First-principles data

With PBEsol on r2SCAN geometries, we obtain for shear displacement of 1/3[1̄21̄0] across the (101̄0) slip plane in Os [P6₃/mmc, hexagonal] (under 2% compressive biaxial strain in the plane) (remark: not checked against measurements) a unstable stacking fault energy (also relaxed sideways) of 1366 mJ/m².

Calculations on PdF₂ [Pbca, orthorhombic] with rev-vdW-DF2 (remark: open d shells are described poorly without a U) yield a volume of 12.7 Å³ per atom. When PdF2 (P42/mnm) is measured, the volume is 13.87 Å³/atom (diffraction).

With dielectric-dependent range-separated hybrid r2SCAN, we obtain for freestanding 1T-SnS₂ monolayer with one Cl adatom (remark: such values missed their lab check) a transition level above valence band (+1/-1) of 2.16 eV, a transition level below conduction band (+1/-1) of 1.43 eV and a transition level relative to the vacuum level (+1/-1) of -5.87 eV.

Calculations on the gas-phase dissociative electron attachment e⁻ + AlH(NEtMe) → AlH + NEtMe⁻ with r2SCAN-D4//ωB97X-D3(BJ) (remark: not checked against measurements) yield a thermochemical threshold energy at 0 K of 2.09 eV.

Calculations on a freestanding 0.66-nm-thick (111)-oriented thin film of Rh [Fm3̄m, cubic] (3 atomic layers, with 8 Cl atoms/nm² adsorbed in an ordered layer on the top face) with RPBE on rescaled r2SCAN geometries (remark: not checked against measurements; the adsorbed atoms are so close that they probably repel and overlap) yield an adsorption energy per Cl atom (against ½ Cl2, negative if bound, without zero-point energy) of -0.89 eV.

With scalar-relativistic r2SCAN, we obtain for a two-atom system of uncharged Sr and Ta in free space (lowest electronic state found, spin-unrestricted) an expectation value of S² (2.4 Å apart) of 9.07 and an expectation value of S² (2.6 Å apart) of 9.18.

With CCSD(T)//ωB97X-D3(BJ), we obtain for the gas-phase dissociative ionization e⁻ + SnMe(OH) → Sn(OH) + CH3⁺ + 2 e⁻ (remark: not checked against measurements) a thermochemical threshold energy at 0 K of 12.28 eV.

With r2SCAN-D4//ωB97X-D3(BJ), we obtain for the gas-phase reaction Rh(CH₂CHCH₂)₃ + HCl → Rh(CH₂CHCH₂)₂Cl + CH₃CHCH₂ (remark: the same calculation in ωB97M-V missed its lab check on transition metals' reaction enthalpies) a reaction enthalpy at 298 K of -44.5 kJ/mol.

With ωB97M-V//ωB97X-D3(BJ), we obtain for the gas-phase dissociation MoO2H2⁻ → Mo(O)H2 + O⁻ (remark: not checked against measurements; unsure, as CCSD(T) disagrees) a dissociation energy at 0 K of 7.26 eV.

Calculations on the formation of SiFI* and an adsorbed iodine atom from SiFI₂* on silicon-terminated C49-type TiSi₂(021) (Miller indices for a < c < b) with RPBE//rev-vdW-DF2 (remark: not checked against measurements) yield a reaction energy (each species adsorbed separately) of -0.75 eV.

With r2SCAN+rVV10, we obtain for free-standing rs-AlN(110) (bulk space group Fm-3m, thickness of 6 cation layers) (bare) (remark: not checked against measurements) a mean cation Bader charge in cation layer 1 (counted from the surface, mean of both faces) of 2.30 e, a mean cation Bader charge in cation layer 2 (counted from the surface, mean of both faces) of 2.46 e and a mean cation Bader charge in cation layer 3 (counted from the surface, mean of both faces) of 2.47 e.

Calculations on the elementary step cyclo[CCHCH(O)CHCHCH]* → cyclo[CCCH(O)CHCHCH]* + H* on the Ir(211) surface with harmonic transition-state theory on optB88-vdW//rev-vdW-DF2 (remark: the same calculation in rev-vdW-DF2 missed its lab check on barriers) yield a log10 of the forward rate constant in s⁻¹ (200 °C) of 8.0, a log10 of the forward rate constant in s⁻¹ (300 °C) of 9.0, a log10 of the forward rate constant in s⁻¹ (400 °C) of 9.6 and a log10 of the backward rate constant in s⁻¹ (300 °C, per site at unit coverages) of 5.4.